CaNiC [P4<sub>2</sub>/mmc]
functional: GGA-PBEsol
V/N: 15.4 A^3/atom

TiMoCN [I-4m2]
functional: vdW-DF3-opt1
enthalpy of formation: -0.89 eV atom⁻¹

In<sub>4</sub>N<sub>3</sub>Sb [Pmm2]
functional: r²SCAN
enthalpy of formation: 0.10 eV atom⁻¹

Ti<sub>2</sub>NbZn [I4/mmm]
functional: DFT-LDA
V/N: 15.5 A^3/atom

In4GaAsP4 [Imm2]
functional: r²SCAN
directionally averaged hole effective mass (harmonic mean): 0.166 m_0

ordered Sn<sub>0.25</sub>Ge<sub>1.75</sub>C [P3m1]
functional: GFN1-xTB (tight binding)
density of states N(E) averaged over approximately E<sub>F</sub> ± 0.4 eV: 0.142 states/eV per atom

InTe (indium monotelluride) [Fm-3m], -2.4% (111) biaxial strain
functional: TM
V/N: 28.5 A^3/atom
observed: unstrained InTe (Fm-3m): volume 29.22 Å³/atom (diffraction)

MgSiF<sub>6</sub> (magnesium fluorosilicate) [Fm-3m]
functional: DFT-LDA
remark: doubtful
directionally averaged hole effective mass (harmonic mean): 2.573 m_0

ZrPtGa [P63/mmc]
functional: MACE-MPA-0 (machine-learned potential)
remark: without LO-TO splitting
highest Γ-point phonon frequency: 217 1/cm

rock-salt titanium carbide [Fm-3m], -1% [111] uniaxial strain
functional: HSE
lowest zone-centre optic mode frequency (negative when imaginary): 526.2 1/cm

IrRu<sub>7</sub> [Fm-3m]
functional: r²SCAN
calculated bandgap energy: 0.00 eV

KAg2AlF6 [Fm-3m]
functional: vdW-DF-C09
V/N: 14.5 A^3/atom

TaSi [P213]
functional: LAK
V/N: 16.1 A^3/atom

Al<sub>4</sub>SiC<sub>4</sub> [P6<sub>3</sub>mc]
functional: PET-OMat-S+D3(BJ) (machine-learned potential)
lowest zone-centre optic mode frequency (negative when imaginary): 80.58 1/cm

Ti<sub>3</sub>Au [P4/mmm]
functional: GGA-PBEsol
density of states N(E) averaged over approximately E<sub>F</sub> ± 0.2 eV: 1.000 states/eV per atom
mean carrier speed at the Fermi energy: 2.075 10⁵ m/s

Al<sub>3</sub>PAs<sub>2</sub> [Imm2]
functional: DFT-LDA
enthalpy of formation: -0.51 eV atom⁻¹

ZrNb2C2 [Immm]
functional: SOGGA
V/N: 13.7 A^3/atom

TaPd2 [Cmcm], +0.8% biaxial strain in the (001) plane
functional: MACE-MPA-0 (machine-learned potential)
remark: doubtful
V/N: 16.3 A^3/atom
observed: unstrained TaPd2 (Immm): volume 15.36 Å³/atom (diffraction)

In7P2As3Sb2 [R3m], -1.5% uniaxial strain along [1-100]
functional: HSE
V/N: 29.2 A^3/atom

ordered In<sub>0.25</sub>Ga<sub>0.25</sub>Al<sub>0.5</sub>Sb [P-4m2], at a pressure of 2 GPa
functional: HSE
calculated bandgap energy: 1.23 eV

CaCu<sub>3</sub>Si [I4mm]
functional: r²SCAN
ρ: 5.306 g/cm³
average nearest-neighbor distance ⟨d<sub>NN</sub>⟩: 2.469 angstrom
average first-shell bond length around the Cu site: 2.323 angstrom

LaCu<sub>5</sub> [F-43m]
functional: SOGGA
remark: without LO-TO splitting
highest Γ-point phonon frequency: 287 1/cm

LiIn<sub>2</sub>AsTe<sub>2</sub> [I-4m2]
functional: BEEF-vdW
directionally averaged hole effective mass (harmonic mean): 0.192 m_0
shear modulus (VRH average): 14.28 GPa
Young's modulus E in the Hill approximation: 36.90 GPa
second-order elastic constant C<sub>11</sub>: 58.71 GPa
second-order elastic constant C<sub>12</sub>: 11.91 GPa

β-germanium nitride [P6<sub>3</sub>/m], [1-100], [11-20] shear strain component = +3.6%
functional: CAM-B3LYP
calculated bandgap energy: 6.94 eV

monoclinic lanthanum scandium tantalum oxide LaScTa2O8 [C2], -1% biaxial strain in the (100) plane
functional: HSE
calculated bandgap energy: 5.35 eV

TiZn<sub>2</sub>Si [P4/mmm]
functional: HSE
bulk modulus K: 124 GPa

ordered ZrSi<sub>0.5</sub>Ge<sub>0.5</sub>O<sub>4</sub> [I-4m2]
functional: QSGW
calculated bandgap energy: 8.14 eV

BaO (barium oxide) [P6<sub>3</sub>/mmc], at a pressure of 6 GPa
functional: DFT-LDA
calculated bandgap energy: 2.00 eV
observed: BaO (NaCl structure, Fm-3m) at ambient pressure: band gap 3.98 eV (2 K, direct, at X)

Mn<sub>2</sub>Bi [P4/nmm]
functional: HSE
remark: not the ground state; doubtful
V/N: 22.3 A^3/atom

NaMgAs [P-6m2]
functional: PBEsol+D3(BJ)
calculated bandgap energy: 0.00 eV

Rb2PdAsP [P21/m]
functional: r²SCAN
average distance from P to its 3 nearest neighbors: 2.366 angstrom
average distance from As to its 3 nearest neighbors: 2.444 angstrom

ordered BaZr<sub>0.5</sub>Ti<sub>0.5</sub>N<sub>2</sub> [P4mm], -1.2% (001) biaxial strain
functional: r²SCAN
ΔE vs. the undeformed cell: 3.343 meV atom⁻¹
average in-plane normal stress (+ tensile, − compressive): -2.611 GPa